First-principles data

- Hg6S4SeTe in P3m1, -1% strain applied along the [11-20] axis: DFT (r2SCAN) volume 28.2 Å³ per atom
- C16H10ZnN4O2 in P-1, pressurized to 3 GPa: PET-OMAD-S+D3(BJ) (machine-learned potential) volume 8.4 Å³ per atom
- LaYNi2Ge4 in Amm2, +1.5% biaxial strain in the (001) plane: PET-OMAD-S (machine-learned potential) volume 18.3 Å³ per atom
- CaTiP2O8 in C2/m: DFT (PBEsol) volume 12.2 Å³ per atom
- CdAlCl5 (cadmium aluminum chloride) in Immm: TM volume 24.4 Å³ per atom
- YVO4 (yttrium vanadium oxide) in I41/amd, -2% biaxial strain parallel to (100): DFT (PBEsol) volume 12.7 Å³ per atom [experiment: unstrained YVO4 (I41/amd): volume 13.28 Å³/atom (diffraction)]
- IrSn2 intermetallic in Fm-3m, +0.75% biaxial strain parallel to (110): DFT (LDA) volume 21.2 Å³ per atom [experiment: unstrained IrSn2 (Fm-3m): volume 21.22 Å³/atom (diffraction)]
- Sc4SbTe4 in I4/m: PET-OMat-S (machine-learned potential) volume 27.9 Å³ per atom
- CaAsP2 in P-1: DFT (r2SCAN) volume 21.6 Å³ per atom
- FeTl5Cd intermetallic in Ama2: SevenNet-l3i5 (machine-learned potential) (remark: doubtful: it relaxed to a cell whose proportions differ from the given one's by over 8%) volume 27.5 Å³ per atom
- WAg2Co intermetallic in Cmcm: MACE-MPA-0 (machine-learned potential) volume 15.5 Å³ per atom
- hexagonal Gd2O2S, +2.25% biaxial strain parallel to (11-20): DFT (PBEsol) volume 17.1 Å³ per atom [experiment: unstrained Gd2O2S (P-3m1): volume 17.15 Å³/atom (293 K, diffraction)]
- V2WO8 in Cmm2, -0.5% biaxial strain in the (001) plane: DFT (PBEsol) volume 12.7 Å³ per atom
- Li2CoCrO4 (lithium cobalt chromium oxide) in C2/m, +0.5% strain applied along the [001] axis: PET-OMat-S (machine-learned potential) volume 8.7 Å³ per atom
- Pb3MgS4 (lead magnesium sulfide) in P4/mmm: PET-MAD-S 1.6 (machine-learned potential) volume 25.0 Å³ per atom
- ordered TiMo0.5W0.5Ag3Al3 in Fmmm, -1.2% strain applied along the [010] axis: DFT (r2SCAN) volume 16.1 Å³ per atom